First-principles data

HSE06 hybrid DFT gives SiSn [F$\bar{4}$3m] ((111)-plane biaxial strain: +1.5%) a computed minimum vertical band gap of 1.100 eV, a direction-averaged hole mass m$_h$ (harmonic mean) of 0.123 m0, an energy relative to the unstrained structure of 5.572 meV atom⁻¹ and an average in-plane stress (σ$_{xx}$ + σ$_{yy}$)/2 (tensile > 0) of 2.188 GPa.

r2SCAN+D4 predicts that simple hexagonal Si [P6/mmm] (P6/mmm before relaxation) has a volume of 14.8 Å3/atom. Experiment gives Si (Fd-3m) a volume of 20.02 Å³/atom (diffraction).

HSE06+D3 predicts that C10H8N2S2 [P21/c] (at 2 GPa) has a unit-cell parameter a of 8.068 angstrom, a length of lattice vector b of 6.307 angstrom, a length of lattice vector c of 9.086 angstrom, a density of 1.722 g/cc, an average nearest-neighbor distance of 1.234 angstrom and a shortest center-to-vertex distance in the S coordination polyhedron of 1.714 angstrom.

mTASK predicts that C6H12AgN2O8 [P-1] (under an applied pressure of 4 GPa) has a computed E$_{gap}$ of 0.00 eV.

GGA-PBEsol gives NbZr5N5 [C2/m] a ΔE$_f$ of -1.68 eV atom⁻¹.

r2SCAN meta-GGA gives Cu$_4$NiU [F$\bar{4}$3m] a VRH shear modulus G of 66.94 GPa, an aggregate Young's modulus Y (VRH) of 176.8 GPa, an elastic stiffness coefficient c$_{11}$ of 250.4 GPa, an elastic stiffness coefficient c$_{12}$ of 121.2 GPa and an elastic stiffness coefficient c$_{44}$ of 68.54 GPa.

r2SCAN meta-GGA gives IrCa$_6$O [P$\bar{3}$1m] a VRH shear modulus G of 8.84 GPa, an aggregate Young's modulus Y (VRH) of 23.61 GPa, an elastic stiffness coefficient c$_{11}$ of 41.58 GPa, an elastic stiffness coefficient c$_{12}$ of 12.12 GPa, an elastic stiffness coefficient c$_{13}$ of 8.21 GPa and an elastic stiffness coefficient c$_{33}$ of 82.54 GPa.

PBE+U gives Ta$_2$Bi$_2$MnO$_9$ [Cmc2$_1$] a ΔE$_f$ of -2.61 eV atom⁻¹.

DFT-LDA gives AlMo$_2$C MAX phase (remark: doubtful: it includes the strain energy of another functional's geometry) a ΔE$_f$ of -0.23 eV atom⁻¹.

DFT-LDA gives InCuAgTe$_3$ [Cm] a N(E) within ~0.2 eV of E$_F$ of 0.451 states/eV per atom.

PBEsol+DMFT predicts that CoPt$_2$W [Cmcm] (under 4 GPa) has a highest long-lived on-site d-electron moment in the paramagnetic (PM) phase of 0.379 Bohr magnetons, a highest instantaneous on-site magnetic moment of the d electrons of 1.494 Bohr magnetons and a mass enhancement m*/m of 1.345.

HSE06 hybrid DFT predicts that Sn$_2$Pb$_2$STe$_3$ [P4mm] has a computed E$_{gap}$ of 0.24 eV.

GGA-PBEsol gives Ga$_2$Rh$_3$Mn [P$\bar{3}$m1] (up-down-up-down spin configuration) a computed E$_{gap}$ of 0.00 eV.

r2SCAN+D3(BJ) gives Sn$_4$HfSe$_{10}$ [P$\bar{3}$m1] a direction-averaged hole mass m$_h$ (harmonic mean) of 0.318 m0.

r2SCAN+rVV10 gives Ta2Ni12Si7 [P-3] a N(E) within ~0.4 eV of E$_F$ of 0.547 states/eV per atom.

HSE06 hybrid DFT predicts that In$_2$O$_3$ [C2/m] ((001)-plane biaxial strain: +3%) has a computed minimum vertical band gap of 2.136 eV. In experiments on unstrained In2O3 (bixbyite, Ia-3), the optical gap is 3.71 eV.

r2SCAN+SOC predicts that NbZrInC [P-3m1] has a computed E$_{gap}$ of 0.00 eV.

SevenNet-0 (machine-learned potential) gives CoNaRb$_2$H$_6$ [P$\bar{3}$m1] an elastic stiffness coefficient c$_{44}$ of 6.33 GPa, a VRH Poisson's ratio of 0.248, a polycrystalline longitudinal sound velocity of 2.725 km s⁻¹, a transverse sound velocity v$_t$ of the polycrystalline aggregate of 1.577 km s⁻¹ and a Debye temperature from elastic wave velocities of 206.2 K.

r2SCAN-L predicts that Ni$_5$Pt$_2$Fe$_2$ [C2/m] has a N(E) within ~0.2 eV of E$_F$ of 0.958 states/eV per atom, a near-E$_F$ spin polarization of -67.80 % and a largest single-site spin moment (m$_{max}$) of 2.849 Bohr magnetons.

rev-vdW-DF2 gives Sn3Nb2SSe9 [P3m1] a volume of 24.0 Å3/atom.

rVV10 predicts that C$_{14}$H$_{12}$N$_2$Te$_4$ [P$\bar{1}$] (under 2 GPa) has a volume of 11.8 Å3/atom.

GGA-PBEsol gives InMo$_6$Si [P4/mmm] a N(E) within ~0.2 eV of E$_F$ of 0.867 states/eV per atom, a VRH shear modulus G of 60.37 GPa, an aggregate Young's modulus Y (VRH) of 166.9 GPa, an elastic stiffness coefficient c$_{11}$ of 311.9 GPa, an elastic stiffness coefficient c$_{12}$ of 189.9 GPa and an elastic stiffness coefficient c$_{13}$ of 205.6 GPa.

r2SCAN meta-GGA gives Pt2NiSn [P4/mmm] (remark: without LO-TO splitting) a maximum zone-center phonon frequency (no LO-TO splitting) of 195 1/cm.

HSE06 hybrid DFT predicts that NiPtFe$_2$N [P4/mmm] (under 10 GPa) has a magnetic moment of 1.38 μB per atom.

HSE06 hybrid DFT predicts that Pb$_3$Si$_5$C$_6$Ge$_2$ [P3m1] (fixed Sn$_3$Si$_5$C$_6$Ge$_2$ cell) has a N(E) within ~0.4 eV of E$_F$ of 0.127 states/eV per atom.

MACE-MPA-0 (machine-learned potential) gives Cd$_7$S$_5$Se$_2$ [C2/m] a volume of 21.7 Å3/atom.

PBEsol+D3(BJ) predicts that Cd$_3$ZnSTe$_3$ [P3m1] (remark: doubtful: it includes the strain energy of another functional's geometry) has a ΔE$_f$ of -0.28 eV atom⁻¹.

r2SCAN meta-GGA predicts that In$_5$CuCo$_4$ [P4/mmm] (remark: doubtful) has a volume of 15.4 Å3/atom.

r2SCAN meta-GGA predicts that Sn$_3$AuPd$_5$ [P6$_3$/mcm] (under 2.5 GPa) has a volume of 16.9 Å3/atom.

r2SCAN meta-GGA gives Rb4O8ICl3 [Imm2] (+2% uniaxial strain along [010]) an effective mass of electrons of 0.86 m0.

PET-MAD-S 1.6 (machine-learned potential) gives TiSnBa$_2$O$_6$ [Fm$\bar{3}$m] (-3% strain applied along the [110] axis) an energy relative to the unstrained structure of 10.65 meV atom⁻¹ and a uniaxial stress (+ tensile, − compressive) of -8.625 GPa.

r2SCAN+D3(BJ) predicts that Ga$_2$In$_4$Se$_5$S [P3m1] (+2.4% strain applied along the [1$\bar{1}$00] axis) has an effective mass of electrons of 0.13 m0.